When BaSrAl4O8 (P-31m) is calculated with PBEsol, the volume per atom is 13.5 Å3/atom.
We ran MACE-MPA-0 (machine-learned potential) on Lu2BiSbO6 (#146) and found that its G_VRH is 32.67 GPa, its E_VRH is 76.64 GPa, its maximum zone-centre phonon frequency ω_max of the modelled cell is 644.4 cm^-1, its excess enthalpy over a mechanical mixture of R3c LuBiO3 and R3c LuSbO3 is 18.75 meV/atom, its Voigt-Reuss-Hill Poisson ratio ν_VRH is 0.173 and its speed of sound (longitudinal, polycrystalline) is 3.249 km/s.
When LiSnAs (#166) (-3% (10-10) biaxial strain, out-of-plane dimension fixed) is calculated with SOGGA, the E(ε) − E(0) is 14.51 meV/atom and the mean biaxial stress (tension positive) is -3.772 GPa.
We ran LDA on InGaAlN3 (#36) and found that its calculated Eg is 1.52 eV.
When ZrNb2Al2 (P4/mbm) is calculated with MACE-MPA-0 (machine-learned potential) (remark: without LO-TO splitting), the maximum zone-center phonon frequency (no LO-TO splitting) is 366 cm^-1.
When ScCu4In (#216) is calculated with LDA (remark: doubtful: it includes the strain energy of another functional's geometry), the formation energy per atom is -0.29 eV per atom.
When Cu2Zn3 (#164) is calculated with rMS-RPBEl, the density of states N(E) averaged over approximately EF ± 0.2 eV is 0.345 states/eV per atom.
We ran r²SCAN-L on Ba2LaTaO6 (#148) (uniaxial strain ε = +1.6% along [1-100]) and found that its volume per atom is 16.2 Å3/atom.
We ran PBEsol on RbHgGaF6 (#149) and found that its lowest Γ-point phonon frequency excluding acoustic modes (imaginary reported as negative) is 43.91 cm^-1, its one-third of the trace of the high-frequency dielectric tensor is 2.231, its direction-averaged n(0) is 1.494 and its birefringence (ne − no) is -0.112.
When Ga5BAs6 (Pmm2) is calculated with PBEsol, the formation energy per atom is -0.20 eV per atom.
We ran HSE12 on W2Mo2GeSi7 (#99) and found that its volume per atom is 13.4 Å3/atom.
When Ca4Pt2FeNiN2 (I4/mmm) is calculated with PBEsol, the density of states N(E) averaged over approximately EF ± 0.4 eV is 0.420 states/eV per atom, the spin polarisation in the vicinity of the Fermi level is -14.68 %, the G_VRH is 48.85 GPa, the E_VRH is 124.5 GPa, the maximum zone-centre phonon frequency ω_max of the modelled cell is 872.5 cm^-1 and the largest local magnetic moment (spin contribution) is 1.273 μ_B.
We ran mBEEF on Ga2TeSe (#160) and found that its conduction-band effective mass is 0.15 m₀.
When MoAsP (Pmn21) is calculated with r²SCAN, the volume per atom is 17.7 Å3/atom.
We ran PBEsol on monoclinic AlNbO4 and found that its lowest Γ-point phonon frequency excluding acoustic modes (imaginary reported as negative) is 120.3 cm^-1, its orientation-averaged phonon thermal conductivity at 300 K is 15.94 W/mK and its average lattice thermal conductivity of the isotopically pure crystal at 300 K is 15.95 W/mK. When it is measured, the thermal conductivity is 2 W/(m K) (polycrystal, 90.6% dense, 298 K, laser flash with DSC heat capacity).
We ran PET-OMat-S (machine-learned potential) on Ni3InSn2 (P6/mmm) (-1.5% biaxial strain in the (0001) plane) and found that its lowest Γ-point phonon frequency excluding acoustic modes (imaginary reported as negative) is 83.22 cm^-1.
We ran PBEsol on Cu4TiTe4 (#121) and found that its G_VRH is 29.06 GPa, its E_VRH is 75.68 GPa, its C11 is 89.67 GPa, its C12 is 47.31 GPa and its C13 is 50.41 GPa.
We ran HSE06+BSE on Lu2HfO5 (Cmcm) and found that its refractive index at 589 nm including excitonic effects is 1.969.
We ran r²SCAN on Cs2SrMnBr6 (#225) and found that its largest local magnetic moment (spin contribution) is 4.610 μ_B.
When NiAuIn (#74) is calculated with HISS+SOC, the lowest Γ-point phonon frequency excluding acoustic modes (imaginary reported as negative) is 28.58 cm^-1.
We ran r²SCAN on In2Al2SbAs3 (Cm) (remark: without LO-TO splitting) and found that its maximum zone-center phonon frequency (no LO-TO splitting) is 347 cm^-1.
We ran HSE06 on BaSrBi2S5 (#8) (+1.2% [100]/[010] shear strain) and found that its calculated Eg is 2.02 eV.
We ran PBEsol on GaB2NAs2 (#156) (remark: without LO-TO splitting) and found that its maximum zone-center phonon frequency (no LO-TO splitting) is 908 cm^-1.
When Rb2NaLiZn2O4 (Cm) is calculated with PBE0 (remark: doubtful: it includes the strain energy of another functional's geometry), the excess enthalpy over a mechanical mixture of C2/m RbLiZnO2 and C2/m RbNaZnO2 is 13.96 meV/atom.